Computed values

layered LiTiO2, V(O)^{0}, 28-atom simulation cell, with respect to the elemental phases by MACE-MPA-0 (machine-learned potential) => ΔE_f 5.75 eV
HfSn2SiO8 (#5) by PBE => crystallographic density D_x 3.579 g cm⁻³, mean NN distance 1.817 Å, a-axis lattice constant 7.966 Å, cell length b 8.245 Å, lattice parameter c 8.081 Å, conventional unit-cell parameter β 90.35 °
pyrite-type iron ditelluride by PBE => cell volume per atom 20.5 Å³ per atom [measured: FeTe2 (Pnnm): volume 21.44 Å³/atom (diffraction)]
In3Ga2AlP6 (P3m1), neutral Al-on-In antisite (site 3 of 3), 36-atom cell, from the pure elements by PBEsol => ΔE_f -0.85 eV
LiFeP (#129) by PBEsol (remark: doubtful) => density of states within about 0.4 eV of the Fermi energy 0.484 states/eV per atom
orthorhombic germanium(II) sulfide, free-standing 2D crystal, 2-layer-thick film by optB86b-vdW => computed energy gap 1.56 eV [measured: GeS (Pnma): band gap 1.6 eV (nanostructure, 60 layers, absorption edge)]
TaNbN2 (P321) by PBEsol => enthalpy of formation -1.35 eV/atom
TaTiSi2 (#65) by PBE (remark: doubtful) => mean Fermi velocity ⟨v_F⟩ 4.427 10⁵ m/s
GeSi2N4 (#11), N(i)^{0}, 28-atom host supercell by PBEsol => maximum atomic displacement in the host lattice 0.188 Å
titanium monosilicide (TiSi) (#65), (100)-oriented surface, t_film = 5.4 Å by PBEsol => mean NN distance 2.637 Å, film thickness t from the outermost nuclear positions 3.685 Å, minimum nearest-neighbour distance 2.631 Å
Re3N (Amm2), Nb substituting for Re (12-fold site), under +3% of biaxial strain in the (11-20) plane, 1 in 24 by PET-OMat-S (machine-learned potential) => ΔE_sub 0.44 eV
Li4Cu2AgAl(11-20) slab (#166), t_film = 8.5 Å by PBEsol => γ_surf 0.61 J/m2
Ba3In2O6(101) slab (#139), t_film = 12.4 Å by PBEsol => computed energy gap 1.04 eV [measured: bulk Ba3In2O6 (tetragonal, I4/mmm): band gap 2.8 eV (powder)]
LiHg3 (P63/mmc), (0001) surface, 7.2 Å film by PBEsol => computed energy gap 0.00 eV [measured: bulk LiHg3 (DO_19, P63/mmc): band gap 0 eV (a metal, no gap)]
Ta3Nb (#65) by PBE (remark: without LO-TO splitting) => highest phonon wavenumber at q = 0 (without LO–TO splitting) 157 1/cm
InGaAlN3(010) slab (#8), t_film = 9.7 Å by PBE+D3(BJ) => ionization potential 5.43 eV
TiSiC2(11-20) slab (#186), t_film = 7.9 Å by PBEsol => computed energy gap 0.90 eV
Zn3HgS2Te2 (#156) by PBEsol => crystallographic density D_x 5.955 g cm⁻³, mean NN distance 2.427 Å, a-axis lattice constant 4.126 Å, lattice parameter c 13.54 Å, mean separation ⟨d⟩ between zinc and its 4 closest neighbors 2.508 Å, mean separation ⟨d⟩ between mercury and its 4 closest neighbors 2.611 Å
TiSnTaS6 (#146), free-standing 2D crystal, 2-layer-thick film by r2SCAN => density of states within about 0.2 eV of the Fermi energy 0.196 states/eV per atom
indium monobismuthide (InBi), (100)-oriented film, around 12 angstroms thick, outermost bismuth swapped out for antimony by PBEsol (remark: doubtful) => density of states within about 0.2 eV of the Fermi energy 0.425 states/eV per atom
NbCd3(111) slab (#221), t_film = 9.8 Å by BLYP => density of states within about 0.2 eV of the Fermi energy 0.946 states/eV per atom
orthorhombic AIS(010) slab, t_film = 12.3 Å by HSE06@PBE => EA 4.52 eV
fluorite-type CoSi2 (Fm-3m), (110) surface, 9.4 Å film by PBE => work function 4.89 eV [measured: CoSi2 (Fm-3m): work function 4.77 eV (photoemission in ultrahigh vacuum)]
Sn2PtS3Se3 (#8), free-standing 2D crystal, 1L by optB88-vdW => computed energy gap 0.94 eV